DFT results

When Y4NO3 (Pm-3m) is calculated with SevenNet-0 (machine-learned potential), the cell volume per atom is 14 Å³ per atom.
We ran r2SCAN meta-GGA on BeCu2GeTe2Se2 (C2) and found that its cell volume per atom is 23 Å³ per atom.
We ran HSE06 hybrid DFT on barytocalcite BaCaC2O6 and found that its cell volume per atom is 14 Å³ per atom. Measurements on BaCaC2O6 (P21/m) find a volume of 13.32 Å³/atom (diffraction).
We ran DFT-LDA on AgInGa (Ima2) and found that its cell volume per atom is 19 Å³ per atom.
When ζ′-Au5Sn (at 10 GPa) is calculated with DFT (PBEsol), the cell volume per atom is 17 Å³ per atom. In experiments on Au5Sn (R32) at ambient pressure, the volume is 17.88 Å³/atom (diffraction).
We ran DFT-LDA on ordered AlAs0.5Sb0.5 (P3m1) and found that its cell volume per atom is 25 Å³ per atom.
We ran SG4 on Rb2I2BrCl3 (R3m) and found that its cell volume per atom is 35 Å³ per atom.
When Ga3B2As4Sb (Cm) is calculated with HISS, the cell volume per atom is 19 Å³ per atom.
When NbRuRhGa (F-43m) is calculated with PET-OMat-S (machine-learned potential), the cell volume per atom is 15 Å³ per atom.
When Sr3PbO4 (Amm2) is calculated with r2SCAN+rVV10, the cell volume per atom is 17 Å³ per atom.
When La4AsPCl4 (C2/m) is calculated with HSE06+D3(BJ), the cell volume per atom is 28 Å³ per atom.
We ran r2SCAN meta-GGA on TaGeSi (I4mm) and found that its cell volume per atom is 15 Å³ per atom.
We ran MACE-MPA-0 (machine-learned potential) on AuAg (I41/amd) and found that its cell volume per atom is 18 Å³ per atom.
When BaRhSi3 (I4mm) is calculated with AM05, the cell volume per atom is 19 Å³ per atom.
We ran r2SCAN meta-GGA on Ba2SnMnO6 (Fm-3m) (remark: not the ground state) and found that its cell volume per atom is 13 Å³ per atom.
When MgZr3N4 (I4/mmm) is calculated with MACE-MPA-0 (machine-learned potential), the cell volume per atom is 12 Å³ per atom.
We ran r2SCAN+SOC on Ba2Zn3 (R-3m) and found that its cell volume per atom is 33 Å³ per atom.
When K6OTe2 (Fm-3m) is calculated with r2SCAN+D3(BJ)-ATM, the cell volume per atom is 33 Å³ per atom.
When Ta2O5 (Cmmm) is calculated with r2SCAN meta-GGA, the cell volume per atom is 14 Å³ per atom. As measured, Ta2O5 (Pmmm) has a volume of 12.73 Å³/atom (diffraction).
When In3GaTe2SeS (Cm) is calculated with rVV10, the cell volume per atom is 32 Å³ per atom.
When HfNiSi (P4/nmm) is calculated with DFT-LDA, the cell volume per atom is 14 Å³ per atom.
When HfAuAl (F-43m) (biaxially strained by +1% in the (001) plane) is calculated with DFT (PBEsol), the cell volume per atom is 20 Å³ per atom.
We ran r2SCAN meta-GGA on ZrCuSn (P63mc) and found that its cell volume per atom is 19 Å³ per atom.
When Cs2K3NaH4Br2 (Amm2) is calculated with r2SCAN meta-GGA, the cell volume per atom is 33 Å³ per atom.
When η-Mn3N2 (biaxially strained by +3% in the (001) plane) is calculated with HSE06 hybrid DFT, the cell volume per atom is 12 Å³ per atom.
When RhPdAg4 (Pmmm) is calculated with SevenNet-0 (machine-learned potential), the cell volume per atom is 17 Å³ per atom.
When Mg4Cu3AgSb4 (P-43m) is calculated with DFT-LDA, the cell volume per atom is 20 Å³ per atom.
We ran DFT-LDA on Pt2AuCu (P4/mmm) and found that its cell volume per atom is 14 Å³ per atom.
When CdZnSn2O6 (R3) is calculated with DFT (PBEsol), the cell volume per atom is 12 Å³ per atom.
We ran DFT (PBEsol) on YScInN3 (I4mm) and found that its cell volume per atom is 13 Å³ per atom.
When CuAt (F-43m) is calculated with LAK, the cell volume per atom is 32 Å³ per atom.
We ran PET-MAD-S 1.6 (machine-learned potential) on AgInTe2 (I-42m) (-1% biaxial strain in the (110) plane) and found that its cell volume per atom is 34 Å³ per atom. In experiments on unstrained AgInTe2 (I-42d), the volume is 33.02 Å³/atom (diffraction).